With r2SCAN+U, we obtain for SrCu₃Mn₄O₁₂ (strontium copper manganese oxide) (Im3̄) a bulk modulus of 217 GPa.
Calculations on CaMg₂Ni₉ intermetallic (R3̄m) with r²SCAN yield a bulk modulus of 137 GPa.
With r²SCAN, we obtain for CaTiF₆ (calcium hexafluorotitanate) (Fm3̄m) a bulk modulus of 64 GPa. Experiment gives it a bulk modulus of 29 GPa (powder, 295 K, high-pressure X-ray diffraction).
With r2SCAN+rVV10, we obtain for PS2 (P21) a bulk modulus of 15 GPa.
Calculations on TaMo₇ intermetallic (Immm) with r²SCAN yield a bulk modulus of 265 GPa.
With r2SCAN+rVV10, we obtain for SrAu₂Se₂ (strontium gold selenide) (I4₁/amd) a bulk modulus of 40 GPa.
With r²SCAN, we obtain for Sc₂Pt₆B (scandium platinum boride) (R3̄m) a bulk modulus of 213 GPa.
Calculations on MgCd₂Te₃ (magnesium cadmium telluride) (Cc) with r2SCAN+rVV10 yield a bulk modulus of 41 GPa.